Calculated properties

formula, space group, case, method, remark, result, experiment
MoBe4C3, R-3m, -, r2SCAN, -, crystal density 4.57 g/cc; E_coh 5.63 eV per atom; electronic DOS g(EF) 0.10 per eV per atom, -
UCo2Ge2, I4/mmm, -, r2SCAN, -, crystal density 10.39 g/cc; energy relative to competing phases -89 meV/atom; E_coh 4.94 eV per atom; electronic DOS g(EF) 0.49 per eV per atom, -
EuNiGe, Pnma, -, r2SCAN, -, computed bandgap 0.0 eV, -
NaZnP, P-62m, -, LAK, -, net magnetic moment μ 0.0 Bohr magnetons per atom, -
Na4CoO4, P-421c, -, PBE, -, cell volume per atom 14 Å³/atom, -
B3 magnesium sulfide, -, -, DD-RSH-CAM, -, offset of the lowest direct gap above the band gap calculated with DD-RSH-CAM 0.00 eV, -
Ca3MoO5, P1, -, r2SCAN+U, -, site magnetic moment (max.) 1.05 Bohr magnetons, -
Ni3Se4O10Cl2, C2/m, -, r2SCAN+U, -, site magnetic moment (max.) 1.70 Bohr magnetons; saturation magnetic polarisation Js 0.08 T; min(E_non-FM) − EFM -2 meV per magnetic atom, -
UCu2Si2, I4/mmm, -, PBE, -, formation energy from the elements -0.3 eV per atom, -
CsCoAlO4, Pna21, -, r2SCAN, -, formation energy from the elements -2.0 eV per atom, -
La3NSe3, Pnma, "gap: G0W0, wavelength: 589, thickness: 500", G0W0 from r2SCAN, -, "computed Eg (G0W0, target gap for shifting the spectrum) 2.26 eV", -
LaYO3, R3c, temperature: 300, "Boltzmann equation in PET-MAD, on a structure that the potential relaxed and DFT didn't", -, "average lattice thermal conductivity at 300 K from the Boltzmann transport equation with a machine-learned potential 7.05 W/(m K); highest principal lattice thermal conductivity at 300 K from the Peierls–Boltzmann equation with a machine-learned force field 7.54 W/(m K); LTC in the most thermally resistive direction at 300 K from the phonon Boltzmann equation with MLIP force constants 6.08 W/(m K); max-to-min anisotropy ratio of the phonon thermal conductivity at 300 K from BTE calculations with a machine-learned force field 1.24; average isotopically pure lattice thermal conductivity at 300 K (BTE, machine-learning potential) 7.05 W/(m K); mode-averaged relative phonon linewidth ⟨Γ/ω⟩ (MLFF + BTE, 300 K) 2.3 %", -
K2PdBr2Cl4, I4/mmm, -, HSEsol, -, computed bandgap 1.7 eV, -
Al4CO4, Cmc21, -, r2SCAN, -, cell volume per atom 12 Å³/atom, volume 12.46 Å³/atom (diffraction)
LaAsTe, P21/m, -, r2SCAN+rVV10, -, crystal density 6.49 g/cc; energy relative to competing phases 20 meV/atom; E_coh 4.77 eV per atom, -
Sm3Bi, Pm-3m, -, r2SCAN, -, formation energy from the elements -0.5 eV per atom, -
Zr3AlO, Pm-3m, -, r2SCAN, the magnetic order is undecided, net magnetic moment μ 0.2 Bohr magnetons per atom, -
InAlSb2, P-4m2, -, r2SCAN, -, net magnetic moment μ 0.0 Bohr magnetons per atom, -
Li2YScO4, I-4m2, -, HSE06, -, computed smallest valence-to-conduction band separation at the same k-point 6.06 eV, -
BaNi2GeP, P4/nmm, -, r2SCAN, -, cell volume per atom 19 Å³/atom, -
CaMg2Bi2, P-3m1, -, PBE, -, formation energy from the elements -0.6 eV per atom, -
AlSbOF4, P21, -, r2SCAN, -, computed smallest valence-to-conduction band separation at the same k-point 4.05 eV, -
iron oxyhydroxide, Pca21, -, r2SCAN, -, formation energy from the elements -1.4 eV per atom, Fe2O3(H2O) (phase not stated): formation enthalpy -267.2 kcal/mol (298 K)
lithium hydride, I-43d, -, PBE, -, computed smallest valence-to-conduction band separation at the same k-point 3.63 eV, -
MnCoGa4, P42/mmc, -, r2SCAN, -, formation energy from the elements -0.1 eV per atom, -
VMoMn, I4mm, -, r2SCAN, -, crystal density 7.87 g/cc; E_coh 4.54 eV per atom; electronic DOS g(EF) 0.438 per eV per atom, -
Rh3Te3BrCl2, C2/m, -, HSE06, -, computed smallest valence-to-conduction band separation at the same k-point 1.64 eV, -
Na5BiUO8, Pmmm, -, r2SCAN, -, crystal density 5.29 g/cc; energy relative to competing phases 51 meV/atom; E_coh 4.47 eV per atom, -
SnGe2O6, P42/mnm, -, r2SCAN, -, crystal density 6.51 g/cc; energy relative to competing phases 36 meV/atom; E_coh 4.92 eV per atom, -
cubic perovskite CsCaF3, Pm-3m, -, r2SCAN, -, cell volume per atom 18 Å³/atom, -
iron(II) phosphite, P-1, -, r2SCAN+U, -, formation energy from the elements -1.8 eV per atom, -
NaMg2PCl2, P-3m1, -, DD-r2SCANH, -, minimum direct energy gap less the fundamental gap with the dielectric-dependent hybrid DD-r²SCANH 0.27 eV, -